Simulation summary

Q: What does PBEsol+SOC give for CrFe5Tl2 (I4/mmm)?
A: The magnetic moment is 1.36 μB/atom.

Task: estimate the DFT-LDA result for CrPt4Ni3 (I4/mmm).
Answer: lowest ω_opt(Γ) (< 0 if imaginary) 87.64 1/cm

Q: What does GW (G₀W₀@r2SCAN) give for K2SnCl4I2 (I4/mmm)?
A: The lowest photon energy hν with α ≥ 10 μm⁻¹ is 4.945 eV, the optical reflectivity at a wavelength of 589 nm is 7.613 %, the RI at 589 nm is 1.762, the imaginary part of the refractive index at 589 nm is 0.000, the RI at 193 nm is 1.924 and the imaginary part of the refractive index at 193 nm is 0.051.

Task: estimate the r2SCAN meta-GGA result for KBiSn2O6 (R3).
Answer: electron band mass 0.61 m_e

Task: estimate the MACE-MPA-0 (machine-learned potential) result for BaBi2Sc2O7 (R32).
Answer: ΔH_f -2.48 eV atom⁻¹

Q: What does HSE06 hybrid DFT give for LaAgGa (P63/mmc)?
A: The lowest ω_opt(Γ) (< 0 if imaginary) is 51.69 1/cm.

Task: estimate the HSE06 hybrid DFT result for thortveitite-type indium disilicate.
Answer: calculated density 5.014 g/cm³, mean nearest-neighbour distance 1.714 Å, a-axis lattice constant 6.635 Å, b lattice parameter 8.642 Å, c-axis lattice parameter 4.715 Å and β angle of the conventional unit cell 102.9 °
In the lab, In2Si2O7 (C2/m) shows a density of 5112 kg/m³, or 5.112 g/cm³ and a = 6.626, b = 8.604, c = 4.707 Å (single crystal, 300 K, single-crystal X-ray diffraction, on the paper's own axes).

Q: What does rev-vdW-DF2 give for TiMo3Se7Te (P3m1)?
A: The calculated E_gap is 0.00 eV.